Calculations on neutral V_La in hexagonal MgLaCu (P6̄2m, no. 189) (27-atom cell) with HSE06 yield a DOS within ~0.4 eV of EF of 0.722 states/eV per atom.

Calculations on the tetragonal BaMg₂As₂ (100) surface (I4/mmm, no. 139) (8.6 Å film) with HSE06 yield an average nearest-neighbor distance of 2.712 Å, a film thickness measured between the outermost atomic centers of 6.987 Å and a minimum nearest-neighbour distance of 2.516 Å.

Calculations on Cl_S (site 5 of 7) in monoclinic TaW₃S₇Se (Pm, no. 6) (1 in 28) with GFN1-xTB (tight binding) yield a DOS within ~0.4 eV of EF of 0.381 states/eV per atom.

Calculations on Na_Li in orthorhombic lithium permanganate (Cmcm, no. 63) (1 in 8) with r²SCAN+rVV10 yield a theoretical maximum gap around the Fermi energy of 1.693 eV and a theoretical energy gap between occupied and unoccupied states of 1.693 eV.

With r2SCAN, we obtain for neutral Cd_Zn (site 2 of 2) in monoclinic Mg₃CdZn₂S₆ (Cm, no. 8) (36-atom cell) an average outward displacement of the defect's nearest neighbors of 0.164 Å and a largest host-atom relaxation distance of 0.169 Å.

Calculations on a neutral Ir-on-Ti antisite in TiIrAl3 (Pm-3m) (30-atom cell, from the pure elements) with MACE-MPA-0 (machine-learned potential) yield a formation enthalpy of -0.26 eV.

With optPBE-vdW, we obtain for Cl_Se in rhombohedral Mg₂SeTe (R3m, no. 160) (1 in 16) (remark: doubtful: it includes the strain energy of another functional's geometry) a ΔE_sub of 0.96 eV.

Calculations on the tetragonal Nb₃W₄Mo (110) surface (P4mm, no. 99) (11.2 Å film) with HSEsol yield a theoretical VBM–CBM gap of 0.00 eV.

With MACE-MPA-0 (machine-learned potential), we obtain for neutral V_Mg (site 2 of 2) in tetragonal Ca₂Mg₅As₃N₂ (I4/mmm, no. 139) (24-atom cell, from the pure elements) a formation enthalpy of 3.33 eV.

With optB86b-vdW, we obtain for tetragonal ytterbium oxybromide (P4/nmm, no. 129) a mean atomic volume of 19.4 Å³/atom. When it is measured, the volume is 19.84 Å³/atom (diffraction).

With PET-OMat-S (machine-learned potential), we obtain for the cubic YbPt₃ (111) surface (Pm3̄m, no. 221) (7.0 Å film) a surface energy per unit area of 1.48 J m⁻².

Calculations on tetragonal La₂Pt₃InGa₄ (P4̄m2, no. 115) with r²SCAN+SOC yield a DOS within ~0.4 eV of EF of 0.522 states/eV per atom.